Crystal & Space group & Case & Theory & Remark & Result & expt. \\
\hline
BAl2As3 & P3m1 & - & DFT (PBEsol) & - & density 4.042 g/cm³; mean distance to the nearest neighbour 2.267 Å; lattice constant a 3.801 Å; lattice constant c 9.504 Å; mean distance from the B site to its 4 nearest neighbours 2.233 Å & - \\
nickel selenide & P4/nmm, #129 & - & r²SCAN+rVV10 & - & density 6.490 g/cm³; mean distance to the nearest neighbour 2.332 Å; lattice constant a 3.642 Å; lattice constant c 5.310 Å; mean distance from the Ni site to its 8 nearest neighbours 2.454 Å & NiSe (mäkinenite, R3m): density = 7.23 g/cm³ \\
NiAs-type molybdenum mononitride & - & - & DFT (PBEsol) & - & density 9.276 g/cm³; mean distance to the nearest neighbour 2.153 Å; lattice constant a 2.893 Å; lattice constant c 5.433 Å; mean distance from the Mo site to its 6 nearest neighbours 2.153 Å & MoN (hexagonal): density = 9.18 g/cm³ (theoretical (full) density) \\
cubic PbTiO3 & Pm-3m & started as Pmmm & DFT (PBE) & - & density 8.082 g/cm³; mean distance to the nearest neighbour 2.146 Å; lattice constant a 3.964 Å; shortest distance from Pb to another atom 2.803 Å & a = 3.961 Å (cubic perovskite); PbTiO3 (P4mm): density = 7.9 g/cm³ (single crystal) \\
beta1-Cu3Al & Fm-3m, #225 & - & DFT (PBE) & - & density 7.141 g/cm³; mean distance to the nearest neighbour 2.542 Å; lattice constant a 5.871 Å; mean distance from the Cu site to its 8 nearest neighbours 2.542 Å & a = 5.84 Å (DO_3) \\
NaAgPdH4 & P4/nmm & - & DFT (PBE) & - & density 4.722 g/cm³; mean distance to the nearest neighbour 1.881 Å; lattice constant a 5.236 Å; lattice constant c 6.191 Å & - \\
CrMoO6 & P4mm, #99 & - & DFT (PBEsol) & - & density 3.769 g/cm³; mean distance to the nearest neighbour 1.710 Å; lattice constant a 5.062 Å; lattice constant c 4.194 Å; mean distance from the Cr site to its 5 nearest neighbours 1.739 Å & - \\
ordered Ba0.5Sr0.5HfO3 & P4/mmm, #123 & - & DFT (PBE) & - & density 7.787 g/cm³; mean distance to the nearest neighbour 2.247 Å; lattice constant a 4.166 Å; lattice constant c 8.331 Å; mean distance from the Sr site to its 4 nearest neighbours 2.911 Å & - \\
AuGaSe2 & R3m & - & DFT (PBE) & - & density 6.637 g/cm³; mean distance to the nearest neighbour 2.500 Å; lattice constant a 4.271 Å; mean distance from the Ga site to its 4 nearest neighbours 2.575 Å & - \\
AgLiNb2O6 & R3, #146 & - & DFT (PBE) & - & density 5.500 g/cm³; mean distance to the nearest neighbour 1.964 Å; lattice constant a 5.422 Å; lattice constant c 14.11 Å; mean distance from the Ag site to its 6 nearest neighbours 2.534 Å & - \\
In5AlN5P & P3m1, #156 & - & DFT (PBEsol) & - & density 6.079 g/cm³; mean distance to the nearest neighbour 2.123 Å; lattice constant a 3.535 Å; lattice constant c 17.73 Å; mean distance from the In site to its first shell of neighbours 2.159 Å & - \\
AlB2-type TaB2 & P6/mmm & - & DFT (PBE) & - & density 12.14 g/cm³; mean distance to the nearest neighbour 2.008 Å; lattice constant a 3.100 Å; lattice constant c 3.329 Å; mean distance from the Ta site to its 12 nearest neighbours 2.444 Å & density = 12.6 g/cm³ (AlB2 type, X-ray), a = 3.088, c = 3.226 Å (hexagonal) \\
Mo4AlS8 & F-43m & - & DFT (PBEsol) & - & density 4.911 g/cm³; mean distance to the nearest neighbour 2.310 Å; lattice constant a 9.664 Å & a = 9.719 Å (diffraction) \\
NbPtSi2 & P4/mmm, #123 & - & DFT-LDA & - & density 10.06 g/cm³; mean distance to the nearest neighbour 2.646 Å; lattice constant a 4.201 Å; lattice constant c 3.218 Å; mean distance from the Nb site to its 12 nearest neighbours 2.754 Å & - \\
CuZn7C2 & P4/mmm, #123 & - & DFT-LDA & - & density 7.004 g/cm³; mean distance to the nearest neighbour 2.148 Å; lattice constant a 5.765 Å; lattice constant c 3.890 Å; mean distance from the Zn site to its first shell of neighbours 2.598 Å & - \\
WNbSiGe & Pmm2 & - & DFT (r2SCAN) & - & density 9.860 g/cm³; mean distance to the nearest neighbour 2.570 Å; lattice constant a 3.063 Å; lattice constant b 7.491 Å; lattice constant c 5.541 Å; mean distance from the Nb site to its 12 nearest neighbours 2.887 Å & - \\
Hf5TaC4 & P-3m1, #164 & - & DFT (PBEsol) & - & density 12.84 g/cm³; mean distance to the nearest neighbour 2.214 Å; lattice constant a 3.228 Å; lattice constant c 16.07 Å; mean distance from the Ta site to its 6 nearest neighbours 2.264 Å & - \\
WPt & P4/mmm, #123 & - & DFT (PBE) & - & density 20.18 g/cm³; mean distance to the nearest neighbour 2.745 Å; lattice constant a 2.745 Å; lattice constant c 4.140 Å; mean distance from the Pt site to its 14 nearest neighbours 2.960 Å & - \\
Zr2As3NS12 & Pm, #6 & - & DFT (r2SCAN) & - & density 2.938 g/cm³; mean distance to the nearest neighbour 2.104 Å; lattice constant a 6.638 Å; lattice constant b 9.561 Å; lattice constant c 7.220 Å; β of the conventional cell 96.14 ° & - \\
Ti3Ag & Pm-3m & +1% biaxial strain in the (001) plane & DFT (PBE) & - & density 6.033 g/cm³; mean distance to the nearest neighbour 2.892 Å; shortest distance from Ag to its first shell of neighbours 2.892 Å; longest distance from Ag to its first shell of neighbours 2.926 Å; strain normal to the (001) plane -1.366 % & - \\
D019 Ti3In & P63/mmc & - & DFT (PBEsol) & - & density 6.145 g/cm³; mean distance to the nearest neighbour 2.893 Å; lattice constant a 5.837 Å; lattice constant c 4.733 Å; mean distance from the In site to its 12 nearest neighbours 2.917 Å & a = 5.92 Å (D0_19 (Ni3Sn type), 298 K, X-ray diffraction) \\
SnNbH4 & R-3m, #166 & - & DFT (PBEsol) & - & density 6.941 g/cm³; mean distance to the nearest neighbour 1.990 Å; lattice constant a 3.541 Å; lattice constant c 14.26 Å; mean distance from the Sn site to its 8 nearest neighbours 2.272 Å & - \\
ordered Ba0.5Sr0.5In2Sb2 & P-3m1, #164 & - & DFT (PBE) & - & density 5.399 g/cm³; mean distance to the nearest neighbour 3.007 Å; lattice constant a 4.647 Å; lattice constant c 19.26 Å; mean distance from the Sb site to its 3 nearest neighbours 2.938 Å & - \\
YInGa2N4 & Pmmm, #47 & - & DFT (PBEsol) & - & density 7.040 g/cm³; mean distance to the nearest neighbour 2.254 Å; lattice constant a 3.226 Å; lattice constant b 4.594 Å; lattice constant c 6.352 Å; mean distance from the Ga site to its 6 nearest neighbours 2.275 Å & - \\
α-Sn & Fd-3m & - & DFT-LDA & doubtful & density 5.811 g/cm³ & density = 5770 kg/m³ (grey, 298 K) \\
Hf2Ti3N5 & R-3m & - & DFT (PBEsol) & - & density 9.322 g/cm³; mean distance to the nearest neighbour 2.152 Å; lattice constant a 3.072 Å; lattice constant c 37.32 Å; mean distance from the Ti site to its 6 nearest neighbours 2.143 Å & - \\
lithium niobate & P4mm, #99 & - & DFT (PBEsol) & - & density 3.966 g/cm³; mean distance to the nearest neighbour 1.925 Å; lattice constant a 3.897 Å; lattice constant c 4.076 Å; mean distance from the Li site to its 12 nearest neighbours 2.684 Å & LiNbO3 (R3c): density = 4.64 g/cm³ (298 K) \\
W3MoSe8 & Pm & - & PBE+D3(BJ) & - & density 8.730 g/cm³; mean distance to the nearest neighbour 2.543 Å; lattice constant a 5.908 Å; lattice constant b 3.280 Å; lattice constant c 12.56 Å; β of the conventional cell 90.11 ° & - \\
ScAu2MnO4 & P-3m1, #164 & - & DFT (PBE) & - & density 8.574 g/cm³; mean distance to the nearest neighbour 2.070 Å; lattice constant a 3.196 Å; lattice constant c 12.21 Å; mean distance from the Mn site to its 6 nearest neighbours 2.071 Å & - \\
Y2MnFePb2 & P-4m2, #115 & - & DFT (PBEsol) & - & density 8.641 g/cm³; mean distance to the nearest neighbour 2.889 Å; lattice constant a 4.325 Å; lattice constant c 7.224 Å; mean distance from the Fe site to its 12 nearest neighbours 2.989 Å & - \\
TiNb2N3 & P4/mmm, #123 & - & DFT (r2SCAN) & - & density 7.359 g/cm³; mean distance to the nearest neighbour 2.156 Å; lattice constant a 3.086 Å; lattice constant c 13.07 Å; mean distance from the Ti site to its 6 nearest neighbours 2.169 Å & - \\
CsSb2Se6 & Fd-3m & - & DFT (PBE) & - & density 4.499 g/cm³; mean distance to the nearest neighbour 2.832 Å; lattice constant a 13.59 Å; mean distance from the Sb site to its 6 nearest neighbours 2.703 Å & - \\